Simulation summary

Formula, Space group, Case, Theory, Remark, Energy of formation [eV per atom], observed
Hf3FePd2Ga3, No. 174, -, GGA-PBE, -, -0.66, -
Ge5Si7, No. 156, -, GGA-PBE, -, 0.02, -
hexagonal tungsten trioxide, No. 191, -, GGA-PBE, doubtful: it includes the strain energy of another functional's geometry, -2.22, "WO3 (yellow, P21/c): formation enthalpy = -200.8 kcal/mol (298 K)"
wurtzite aluminum antimonide, No. 186, started as wurtzite, GGA-PBEsol, -, -0.11, "AlSb (F-43m): formation enthalpy = -50.4 kJ/mol (298 K, tabulated standard enthalpy)"
ordered WS0.5Se1.5, No. 187, -, optB88-vdW, doubtful: it includes the strain energy of another functional's geometry, -0.64, -
ZnGa2Se2Te2, No. 5, -, SevenNet-l3i5 (machine-learned potential), -, -0.51, -
ordered HfSe0.75S1.25, No. 8, -, PBEsol+D3(BJ)-ATM, -, -1.55, -
GaSi11, No. 8, -, LDA, -, 0.25, -
ScMgGe, No. 194, -, GGA-PBE, -, -0.47, -
Si3CO8, No. 5, -, r²SCAN, doubtful: it includes the strain energy of another functional's geometry, -2.39, -
SnSSe, No. 44, -, PBE+D3(BJ), -, -0.20, -
TaMoGe2Si2, No. 8, -, GGA-PBE, -, -0.26, -